Calculated properties

Task: estimate the r²SCAN result for CsPSO6 (P21/m, No. 11).
Answer: formation energy -1.86 eV/atom

Q: What does r²SCAN+rVV10 give for tetragonal Sr2MgMoO6?
A: The volume is 12.2 Å³/atom.
When Sr2MgMoO6 (P-1) is measured, the volume is 12.29 Å³/atom (diffraction).